First-principles data

Within DFT (PBEsol), lutetium dicarbide (C2/c, monoclinic) (keeping the GdC2 lattice) is found to have a bulk modulus K of 60 GPa.
C9H6FNO3Se (P-1, triclinic) was studied in HSE06+D3, where its V/N equals 11.1 Å^3/atom.
C8H8N18O8 (P-1) (-1% biaxial strain in the (001) plane) was studied in HSE06+D3, where its maximum distance from O to its first-shell neighbors equals 1.226 Å and its ε_⊥ (normal to the (001) plane) equals 1.757 %.
Experiment gives CoSn2 (I4/mcm) a volume of 18.42 Å³/atom (diffraction). cobalt distannide (I4/mcm, tetragonal) was studied in DFT (r2SCAN), where its V/N equals 18.0 Å^3/atom.